- SrCaMn2Bi4 (P4mm), +2.4% uniaxial strain along [100]: DFT-PBE (remark: not the ground state) c 10.85 angstrom, density 7.659 g/cc, mean NN distance 3.101 angstrom, shortest Mn nearest-neighbour distance 2.830 angstrom, maximum first-shell Mn–neighbour separation r_max 2.854 angstrom, mean lateral strain ε_lat -0.867 %
- Na₂Si₂O₅ (P4/mmm), -1% equibiaxial strain in (100): DFT-PBE c 7.494 angstrom, density 3.402 g/cc, mean NN distance 1.882 angstrom, shortest O nearest-neighbour distance 1.692 angstrom, maximum first-shell O–neighbour separation r_max 1.765 angstrom, relative change in the (100) interplanar spacing 1.275 % [lab value: unstrained Na2Si2O5 (β, P21/c): density = 2.56 g/cm³ (direct density measurement)]
- Fe₅Pt₃Ni₂ (P4/mmm), uniaxially strained by +0.75% along [100]: DFT-PBEsol c 17.98 angstrom, density 12.98 g/cc, mean NN distance 2.550 angstrom, shortest Ni nearest-neighbour distance 2.493 angstrom, maximum first-shell Ni–neighbour separation r_max 2.652 angstrom, mean lateral strain ε_lat -0.202 %
- B₂NSb (P6̄m2): rev-vdW-DF2 (remark: doubtful) c 6.398 angstrom
- reidite (ZrSiO₄), +1% equibiaxial strain in (100): DFT-PBEsol c 10.57 angstrom, density 5.121 g/cc, mean NN distance 1.743 angstrom, shortest O nearest-neighbour distance 1.662 angstrom, maximum first-shell O–neighbour separation r_max 1.665 angstrom, relative change in the (100) interplanar spacing -0.820 % [lab value: ZrSiO4 (scheelite, I41/a): a = 4.734, c = 10.481 Å (quenched from high pressure, X-ray diffraction); unstrained ZrSiO4 (scheelite type, I41/a): density = 5.19 g/cm³]
- HfZr₂N₃ (I4/mmm), -1% equibiaxial strain in (100): DFT-PBEsol c 13.47 angstrom, density 9.699 g/cc, mean NN distance 2.233 angstrom, shortest N nearest-neighbour distance 2.202 angstrom, maximum first-shell N–neighbour separation r_max 2.272 angstrom, relative change in the (100) interplanar spacing 0.710 %
- ordered Ge₁.₅Si₁.₅N₄ (R3), -1.6% equibiaxial strain in (101̄0): DFT-PBEsol c 5.666 angstrom, density 4.804 g/cc, mean NN distance 1.756 angstrom, shortest Si nearest-neighbour distance 1.722 angstrom, maximum first-shell Si–neighbour separation r_max 1.785 angstrom, relative change in the (101̄0) interplanar spacing 1.166 %
- NbAs (I4₁md), uniaxially strained by -1.5% along [100]: DFT-PBEsol c 11.67 angstrom, density 8.152 g/cc, mean NN distance 2.600 angstrom, shortest Nb nearest-neighbour distance 2.597 angstrom, maximum first-shell Nb–neighbour separation r_max 2.607 angstrom, mean lateral strain ε_lat 0.599 % [lab value: unstrained NbAs (I41md): a = 3.453, c = 11.672 Å; unstrained NbAs (tetragonal, I41md): density = 7.93 g/cm³]
- Li2HgI4 (I-4): DFT (r2SCAN) (remark: doubtful) c 12.85 angstrom
- RbCuScN₂ (P4̄m2), uniaxially strained by +3% along [100]: DFT-PBE c 6.405 angstrom, density 3.811 g/cc, mean NN distance 2.251 angstrom, shortest N nearest-neighbour distance 2.030 angstrom, maximum first-shell N–neighbour separation r_max 2.193 angstrom, mean lateral strain ε_lat -1.052 %
- ordered Zn₀.₅Hg₀.₅Se₀.₅Te₀.₅ (R3m), -1.5% equibiaxial strain in (101̄0): DFT-PBEsol c 21.02 angstrom, density 7.016 g/cc, mean NN distance 2.576 angstrom, shortest Zn nearest-neighbour distance 2.540 angstrom, maximum first-shell Zn–neighbour separation r_max 2.608 angstrom, relative change in the (101̄0) interplanar spacing 1.659 %
- ordered Ga₀.₂₅Al₀.₇₅N (R3̄m), -0.75% equibiaxial strain in (112̄0): DFT-PBE c 28.36 angstrom, density 4.962 g/cc, mean NN distance 2.036 angstrom, shortest Al nearest-neighbour distance 2.024 angstrom, maximum first-shell Al–neighbour separation r_max 2.047 angstrom, relative change in the (112̄0) interplanar spacing 0.244 %
- K₃NbO₈ (I4̄2m), +2.4% equibiaxial strain in (100): DFT (r2SCAN) c 7.932 angstrom, density 3.012 g/cc, mean NN distance 1.844 angstrom, shortest Nb nearest-neighbour distance 2.008 angstrom, maximum first-shell Nb–neighbour separation r_max 2.062 angstrom, relative change in the (100) interplanar spacing -1.163 % [lab value: unstrained K3NbO8 (K3CrO8 type, I-42m): a = 6.79, c = 7.88 Å]
- Ga₆PAs₅ (P3m1), +1.2% equibiaxial strain in (101̄0): DFT (r2SCAN) c 19.87 angstrom, density 5.019 g/cc, mean NN distance 2.434 angstrom, shortest As nearest-neighbour distance 2.445 angstrom, maximum first-shell As–neighbour separation r_max 2.486 angstrom, relative change in the (101̄0) interplanar spacing -0.602 %
- Rb2TeCl3Br3 (R3m), +1.5% uniaxial strain along [11-20]: DFT-PBEsol c 18.00 angstrom, density 3.680 g/cc, mean NN distance 2.847 angstrom, shortest Cl nearest-neighbour distance 2.543 angstrom, maximum first-shell Cl–neighbour separation r_max 2.546 angstrom, mean lateral strain ε_lat -0.388 %
- InBSb₂ (P4̄m2), +1% equibiaxial strain in (100): DFT-PBEsol c 6.235 angstrom, density 5.975 g/cc, mean NN distance 2.470 angstrom, shortest In nearest-neighbour distance 2.768 angstrom, maximum first-shell In–neighbour separation r_max 2.770 angstrom, relative change in the (100) interplanar spacing -1.038 %